Calculated properties

DFT (r2SCAN) predicts that the point defect H(i) in Gd5Pd2Bi (space group I4/mcm) has a binding energy of one added H atom of 0.98 eV, a volume that one added H atom takes up of 0.1 Å³ and a change of the cell's net moment with one H atom added of -0.43 μB. In the lab, Rb2TeI6 (P4/mnc) shows an optical gap of 1.43 eV (optical). hybrid DFT (HSE06) gives Rb2TeI6 (space group Fm-3m) a calculated band gap of 1.70 eV. Our DFT code (r2SCAN) gives silicon containing 10^19.75 gallium atoms per cm³, grown in a 10^−4 bar hydrogen atmosphere at 1200 °C and then heat-treated at 600 °C a log10 of the holes per cm³ of 19.75, an acceptor level of 0.0398 eV, a log10 of the compensating charge per cm³ of 12.09 and a supersaturation of -0.378 eV. DFT (PBE) predicts that BaNiP (space group P6_3/mmc) has a net magnetic moment of 0.00 μB per atom. HSE06+D3 gives GaAlP2 (space group R3m) a volume of 19.8 Å³ per atom. DFT (LDA) predicts that MgPd2Ga2Sn (space group R3m) has a net magnetic moment of 0.00 μB per atom. VASP (PBEsol) gives H in Ir with 50 ppm Ti at 555 °C and −1.5 GPa (remark: positive pressure is hydrostatic tension) a migration barrier of 0.524 eV, a trap's binding energy of 0.124 eV, a log10 of the apparent D in m²/s of -9.736 and a log10 of the apparent Sieverts' constant in mol/(m³ Pa^½) of -5.33. r2SCAN+rVV10 predicts that TiNiBi (space group F-43m) has a formation energy of -0.23 eV per atom. DFT (r2SCAN) predicts that SrSmThAl6H (space group P3m1) has a formation energy of -0.43 eV per atom. Our DFT code (PBEsol) gives InP: InP with 1 P, 1 Si, 1 Zn and 1 H added, and 2 In removed, structure 4a8391 an energy from the start of -0.60 eV. DFT (r2SCAN) predicts that the point defect V(Cu) (q = 0) in Ti2CuAl5 (space group P4/mmm) (Cu-rich) has a formation energy of 1.83 eV. HSE06+D3 gives CuBe2AlTe4 (space group I-42m) a calculated least direct gap of 2.37 eV, a density of 5.41 g/cm³ and an energy above competing phases of 21 meV/atom. DFT (PBE) gives Fe2CoNi (space group P4/mmm) a volume of 11.6 Å³ per atom. hybrid DFT (HSE06) predicts that NbVO5 (space group Cm) has a calculated least direct gap of 3.56 eV. r2SCAN (on a learned potential's structures, which DFT didn't relax again where its forces were small, with any size correction from that potential's own relaxations) gives NaBS2 (space group R-3c) a migration barrier for Na by vacancies of 0.21 eV. Our DFT code (PBEsol) gives Al2O3: α-Al2O3 with 1 Mg and 2 H added, and 1 Al removed, in charge state +1, structure c7c1ae an energy from the start of -0.71 eV.